TaSi in Pnma, +1% uniaxial strain along [001], other dimensions held; DFT (r2SCAN) (remark: without LO-TO splitting); highest optical phonon frequency at Γ 444 cm^-1
tetragonal CaCdGe in P4/nmm, on the lattice of CaMgGe; HSEsol; frequency of the lowest Γ-point optical mode (negative values denote imaginary frequencies) 82.16 cm^-1
orthorhombic TaW2MoP4 in Amm2; hybrid DFT (HSE06); heat of formation -0.7 eV per atom
Mg2NiCu in Fm-3m; PET-OMAD-S (machine-learned potential) (remark: without LO-TO splitting); highest optical phonon frequency at Γ 304 cm^-1
Al2TeSe in R3m; DFT (LDA); heat of formation -0.5 eV per atom
orthorhombic CaSnO3 in Cmcm, +2% uniaxial strain along [100]; rigid-ion Morse (force field); strain energy Es 4.521 meV per atom; σ_uniaxial (tensile > 0) 5.910 GPa
tetragonal MgHg3O4 in I4/mmm; DFT-PBEsol; heat of formation -0.8 eV per atom
rhombohedral Co3Ge2 in R-3m; DFT (r2SCAN); frequency of the lowest Γ-point optical mode (negative values denote imaginary frequencies) 104.9 cm^-1
tetragonal SrLa2Se2F4 in I4/mmm; DFT (r2SCAN); unit-cell parameter a 4.133 Å; cell parameter along the c axis 20.19 Å; mass per unit volume 5.771 g/cc; mean nearest-neighbor separation 2.655 Å
4H-SiC in P63mc, at 10 GPa; DFT (r2SCAN); mean atomic volume 10 Å3/atom; vs measured: SiC (R3m) at ambient pressure: volume = 10.33 Å³/atom (diffraction)
cubic TiRuAl2 in Fm-3m; r²SCAN+D3(BJ)-ATM; DOS within ~0.2 eV of EF 0.985 states/eV per atom; average Fermi velocity 2.609 10⁵ m/s; spin polarisation near the Fermi level 76.66 %; max. atomic spin moment ms 0.552 Bohr magnetons
Ga2O3 in R3m, -1.5% biaxial strain in the (0001) plane, other dimensions held; hybrid DFT (HSE06); computed energy band gap 4.1 eV; vs measured: unstrained Ga2O3 (β, C2/m): band gap = 4.6 eV
monoclinic InGaV2O8 in C2/m; DFT (r2SCAN); mean atomic volume 13 Å3/atom
orthorhombic Er2Ni2Al in Immm; HISS; magnetization M 1.2 μB/atom
orthorhombic SrCaAuAg in Amm2; DFT (LDA); mean atomic volume 26 Å3/atom
rhombohedral BeHgZn2S4 in R3m, -1.5% uniaxial strain along [1-100]; hybrid DFT (HSE06); computed energy band gap 2.0 eV
tetragonal Zr5Zn in P4/mmm; DFT (LDA); heat of formation -0.1 eV per atom
NbV2Al in I4/mmm; DFT (r2SCAN); DOS within ~0.4 eV of EF 0.781 states/eV per atom; maximum zone-centre vibrational frequency of the computational cell 358.4 cm^-1; ΔE_mix vs. P4/mmm V3Al and P4/mmm Nb3Al 55.47 meV per atom
tetragonal Sr2In2O5 in P4/mmm; SCAN+rVV10 (remark: doubtful); directionally averaged hole effective mass (harmonic mean) 0.765 mₑ
cubic BaSrAgBi in F-43m, at 2 GPa; PBEsol+D3 (remark: without LO-TO splitting); highest optical phonon frequency at Γ 113 cm^-1
monoclinic BaSn2O3 in C2/c, +2.25% shear strain between [001] and [010]; DFT (r2SCAN) (remark: without LO-TO splitting); highest optical phonon frequency at Γ 636 cm^-1
trigonal Hf3PtZn2 in P-3m1; WC; DOS within ~0.2 eV of EF 0.878 states/eV per atom
orthorhombic Ba3La in Pmm2; PET-OMAD-S (machine-learned potential); frequency of the lowest Γ-point optical mode (negative values denote imaginary frequencies) 28.50 cm^-1
monoclinic SrCa3Sn2O8 in Pm; r²SCAN+rVV10; heat of formation -2.8 eV per atom